{"formula": "Cu2NiTa", "sg": "P4mm", "xc": "HISS", "cell volume per atom [Å3/atom]": 13.0}
{"formula": "GaAuLa4", "sg": "P4/mmm", "xc": "r2SCAN", "cell volume per atom [Å3/atom]": 29.6}
{"formula": "AlTlZnS3Te", "sg": "P1", "xc": "HSE06", "cell volume per atom [Å3/atom]": 25.6}
{"formula": "SnAgSc", "sg": "P63mc", "xc": "PBEsol", "cell volume per atom [Å3/atom]": 20.8, "measured": "SnAgSc (P-62m): volume = 20.94 Å³/atom (293 K, diffraction)"}
{"formula": "Hf2ScMn3Ge3", "sg": "Amm2", "xc": "r2SCAN", "cell volume per atom [Å3/atom]": 16.8}
{"formula": "ZrY2C2N", "sg": "C2/m", "xc": "BEEF-vdW", "cell volume per atom [Å3/atom]": 14.7}
{"formula": "Cr2SrC2", "sg": "I4/mmm", "xc": "MACE-MPA-0 (machine-learned potential)", "cell volume per atom [Å3/atom]": 14.5}
{"formula": "ZnLiGe", "sg": "F-43m", "xc": "rev-vdW-DF2", "cell volume per atom [Å3/atom]": 17.1, "measured": "ZnLiGe (P-6m2): volume = 16.49 Å³/atom (diffraction)"}
{"formula": "WTa3Ti2C3", "sg": "P3m1", "xc": "PET-OMAD-S (machine-learned potential)", "cell volume per atom [Å3/atom]": 13.0}
{"formula": "Zn3CdTe4", "sg": "Amm2", "xc": "HSE06", "cell volume per atom [Å3/atom]": 32.2}
{"formula": "PbZn3Se3Te", "sg": "Pmm2", "xc": "r2SCAN", "cell volume per atom [Å3/atom]": 27.8}
{"formula": "Ga3BAs4", "sg": "R3m", "xc": "r2SCAN+D4", "cell volume per atom [Å3/atom]": 20.2}
{"formula": "ordered Sc0.5Al0.5N", "sg": "R-3m", "case": "+2% (0001) biaxial strain", "xc": "MACE-MPA-0 (machine-learned potential)", "cell volume per atom [Å3/atom]": 10.4}
{"formula": "GaZrCN", "sg": "R3m", "xc": "PBEsol", "cell volume per atom [Å3/atom]": 12.1}
{"formula": "ordered Zr0.5Ti1.5Ge", "sg": "I4mm", "xc": "PET-OMAD-S (machine-learned potential)", "cell volume per atom [Å3/atom]": 16.8}
{"formula": "Ti2RuSi2", "sg": "Immm", "case": "+1.6% biaxial strain in the (001) plane", "xc": "r2SCAN+SOC", "cell volume per atom [Å3/atom]": 15.0}
{"formula": "Sn2Hf", "sg": "Cmcm", "case": "-1.5% (001) biaxial strain", "xc": "HSE06", "cell volume per atom [Å3/atom]": 22.2}
{"formula": "Sn3Pb3Se2Te4", "sg": "C2/m", "xc": "r2SCAN", "cell volume per atom [Å3/atom]": 32.0}
{"formula": "SnZrCu", "sg": "P63mc", "xc": "PBEsol", "cell volume per atom [Å3/atom]": 18.3}
{"formula": "Ga3MgBa", "sg": "I-4m2", "xc": "mBEEF", "cell volume per atom [Å3/atom]": 23.8}
{"formula": "CaHg2Zn2S5", "sg": "R3m", "xc": "PBEsol", "cell volume per atom [Å3/atom]": 23.6}
{"formula": "Ba2Sb", "sg": "I4/mmm", "xc": "SevenNet-l3i5 (machine-learned potential)", "cell volume per atom [Å3/atom]": 44.2}
{"formula": "TaAlSr2O6", "sg": "I4/m", "xc": "SCAN0", "cell volume per atom [Å3/atom]": 11.6}
{"formula": "IrRbLiKH6", "sg": "F-43m", "xc": "r2SCAN", "cell volume per atom [Å3/atom]": 14.2}